DFT results

| formula | symmetry | system | method | remark | result | observed |
|---|---|---|---|---|---|---|
| CaSn2S3 | I4/mmm, no. 139 | (110) face, 11.4 Å thick layer | optPBE-vdW | - | theoretical lowest direct bandgap 1.622 eV | - |
| LaNiO2 | P4/mmm | K substituting for La, 1 in 8 | GGA-PBEsol | - | near-Fermi-level density of states (DOS, window half-width ≈ 0.4 eV) 0.298 states/eV per atom; cell spin magnetic moment 2.661 μ_B; largest local spin magnetic moment μ_spin 0.296 μ_B | - |
| YRu4P2 | P42/mnm, no. 136 | - | GGA-PBEsol | - | elastic constant C33 393.3 GPa; elastic constant C44 75.21 GPa; νH 0.335; polycrystalline longitudinal elastic wave velocity vl 6.266 km s⁻¹; transverse acoustic velocity vT in polycrystalline form 3.119 km s⁻¹; Debye characteristic temperature from elastic data 426.0 K | - |
| ZrTi3Ta6Si8 | P1 | - | HSE | - | near-Fermi-level density of states (DOS, window half-width ≈ 0.4 eV) 0.307 states/eV per atom; energy of mixing ΔE_mix (reference states: Ti2Ta3Si4 and Zr2Ta3Si4, both in space group P21/c) 2.996 meV per atom | - |
| Nb2Sn3Pb | Fdd2, no. 43 | - | optB88-vdW | doubtful: it includes the strain energy of another functional's geometry | ΔEf -0.05 eV/atom | - |
| plutonium triiodide | Cmcm, no. 63 | - | rVV10 | - | a-axis length 4.265 angstrom; b-axis lattice constant 14.09 angstrom; length of lattice vector c 10.04 angstrom | a = 4.33 Å (powder, Debye-Scherrer X-ray diffraction, on the paper's own axes) |
| BaCuCrAs2 | I-4m2 | (100) surface, 6.1 Å film | MVS | - | near-Fermi-level density of states (DOS, window half-width ≈ 0.2 eV) 0.317 states/eV per atom; largest local spin magnetic moment μ_spin 3.508 μ_B | - |
| Sc2AsO | R-3m, no. 166 | Cl(O) defect, doped with 14.3% chlorine | GGA-PBEsol | - | near-Fermi-level density of states (DOS, window half-width ≈ 0.4 eV) 0.373 states/eV per atom | - |
| LaO2 | Amm2, no. 38 | - | HSE | - | cell volume per atom 15.5 Å³/atom | - |
| barium orthosilicate | P21/m, no. 11 | (010) face, 5.7 Å thick layer | r²SCAN | - | CBM depth below vacuum 0.80 eV | - |
| In3GaAs3Sb | Pm, no. 6 | Cd(In) defect (next to 2 As and 2 Sb), substituted fraction x = 1/12 | r²SCAN+rVV10+SOC | doubtful: it includes the strain energy of another functional's geometry | substitutional energy 0.68 eV | - |
| Ca2ZrSnP4 | P2/m, no. 10 | - | MACE-MPA-0 (machine-learned potential) | - | cell volume per atom 22.0 Å³/atom | - |
| orthorhombic calcium titanate | - | P(O) defect (5-fold site), substituted fraction x = 1/24 | GGA-PBEsol | - | theoretical energy gap between occupied and unoccupied states 0.194 eV | - |
| Cu3Al2 | R-3m, no. 166 | - | PET-MAD-S 1.6 (machine-learned potential) | - | cell volume per atom 13.2 Å³/atom | - |
| CaMg2LaAg4 | R-3m, no. 166 | - | PBEsol+D3(BJ) | - | near-Fermi-level density of states (DOS, window half-width ≈ 0.4 eV) 0.571 states/eV per atom | - |
| Mg2AgF5 | Cmcm, no. 63 | O(F) defect (site 3 of 3), substituted fraction x = 1/30 | r²SCAN | - | substitutional energy 3.13 eV | - |